{"compound": "CoWP", "space_group": "Pnma", "system": "(001) surface, 6.7 Å film", "method": "PET-OMAD-S (machine-learned potential)", "surface energy [J/m2]": 2.7}
{"compound": "rhombohedral ordered AlP0.6As0.4(11-20) surface", "space_group": "R3m", "system": "5.9 Å thick film", "method": "GGA-PBE", "surface energy [J/m2]": 0.9}
{"compound": "tetragonal Sr2HfNbO6", "space_group": "P4/mmm", "method": "PBEsol+U", "density of states within about 0.4 eV of the Fermi level [states/eV per atom]": 0.199}
{"compound": "monoclinic In2Ga3AlSb2As4", "space_group": "Cm", "method": "GGA-PBEsol", "formation energy [eV/atom]": -0.2}
{"compound": "tetragonal TiNiSi4", "space_group": "P4/mmm", "method": "MACE-MPA-0 (machine-learned potential)", "volume [Å³/atom]": 15}
{"compound": "trigonal SiC (carborundum)", "space_group": "P3m1", "method": "LAK", "calculated widest gap near the Fermi level [eV]": 2.575, "calculated gap between filled and empty levels [eV]": 2.575, "experiment": "SiC (4H, P63mc): band gap 3.26 eV (below 5 K)"}
{"compound": "hexagonal ordered W0.5Mo0.5Te2", "space_group": "P-6m2", "method": "rVV10", "lattice constant a [Å]": 3.597, "lattice constant c [Å]": 14.24, "density [g/cm³]": 8.220, "mean distance to the nearest neighbour [Å]": 2.767, "mean distance from W to its 6 nearest neighbours [Å]": 2.769}
{"compound": "orthorhombic YSc3InN5", "space_group": "Imm2", "method": "GGA-PBEsol", "remark": "without LO-TO splitting", "highest zone-center phonon [cm-1]": 608}
{"compound": "ZnSc2O4", "space_group": "Fd-3m", "method": "MACE-MPA-0+D3(BJ) (machine-learned potential)", "shear modulus (Hill average) [GPa]": 71.89, "Young's modulus (Hill average) [GPa]": 188.9, "elastic constant C11 [GPa]": 237.9, "elastic constant C12 [GPa]": 135.2, "elastic constant C44 [GPa]": 90.05, "highest zone-centre vibration of the computed cell [cm⁻¹]": 618.8}
{"compound": "4H-ZnS", "space_group": "P63mc", "system": "under +2.4% of biaxial strain in the (0001) plane", "method": "LDA", "calculated widest gap near the Fermi level [eV]": 1.575, "calculated gap between filled and empty levels [eV]": 1.575, "experiment": "unstrained ZnS (4H, P63mc): band gap 3.85 eV"}
{"compound": "LiF", "space_group": "Fm-3m", "method": "PBE+D3(BJ)", "volume [Å³/atom]": 8, "experiment": "volume 8.17 Å³/atom (diffraction)"}
{"compound": "Ti2GeSi3", "space_group": "P2/c", "system": "(001) surface, 8.6 Å film", "method": "GGA-PBEsol", "surface energy [J/m2]": 2.0}
{"compound": "trigonal In2NP(11-20) surface", "space_group": "P3m1", "system": "5.8 Å thick film", "method": "WC", "ionization potential [eV]": 5.2}
{"compound": "cubic ordered Zn0.75Cd0.25O", "space_group": "Pm-3m", "method": "GGA-PBE", "shear modulus (Hill average) [GPa]": 54.16, "Young's modulus (Hill average) [GPa]": 145.2, "highest zone-centre vibration of the computed cell [cm⁻¹]": 507.8, "Poisson's ratio (Hill average)": 0.341, "longitudinal speed of sound in a polycrystal [km/s]": 5.707, "transverse speed of sound in a polycrystal [km/s]": 2.806}
{"compound": "TiAl", "space_group": "C2/m", "system": "(001) surface, 4.3 Å film", "method": "LDA", "remark": "doubtful: it includes the strain energy of another functional's geometry", "surface energy [J/m2]": 2.3}
{"compound": "SnSi4C5", "space_group": "Cm", "system": "neutral Si interstitial, 30-atom cell, from the pure elements", "method": "LDA", "remark": "doubtful", "formation energy [eV]": 8.4}
{"compound": "trigonal Ga2AlP3", "space_group": "P3m1", "system": "neutral F_i defect, 24-atom simulation cell", "method": "PBEsol+D3", "remark": "doubtful", "net spin moment of the cell [μB]": 0.014, "largest spin moment on one atom [μB]": 0.001}
{"compound": "tetragonal CrZrN2(1 1 0) surface", "space_group": "P4/mmm", "system": "4.4 Å thick film", "method": "GGA-PBEsol", "calculated band gap [eV]": 0.0}
{"compound": "orthorhombic HfZrTiN3(0 1 0) surface", "space_group": "Imm2", "system": "9.0 Å thick film", "method": "GGA-PBEsol", "calculated band gap [eV]": 0.0}
{"compound": "CsI (caesium iodide)", "system": "film with its surfaces parallel to the (001) planes, roughly 12 Å in thickness, outermost Cs sites occupied by K", "method": "PBE+D3", "ionization potential [eV]": 5.7}
{"compound": "Cd2SSe", "space_group": "P3m1", "system": "neutral S interstitial, 36-atom cell", "method": "HSE06", "remark": "doubtful: the step to a band edge, which was taken from another method's bands, may not hold here", "calculated widest gap near the Fermi level [eV]": 1.677, "calculated gap between filled and empty levels [eV]": 1.677}
{"compound": "trigonal ScGe2InTe5", "space_group": "P3m1", "method": "LDA", "remark": "doubtful: the average over energy may be far from the value at the Fermi level itself, and can even change the other way", "density of states within about 0.4 eV of the Fermi level [states/eV per atom]": 0.370}
{"compound": "Ti2CN", "space_group": "R-3m", "system": "O substituting for C, 14.3% O", "method": "GGA-PBE", "density of states within about 0.4 eV of the Fermi level [states/eV per atom]": 0.325}
{"compound": "P-copper tungsten sulfide", "system": "2D sheet, 3 layers thick", "method": "r²SCAN+D3(BJ)", "calculated band gap [eV]": 1.6, "experiment": "Cu2WS4 (I-42m): optical gap 2.1 eV (roughly, at an unstated temperature, by diffuse reflectance, on a powder)"}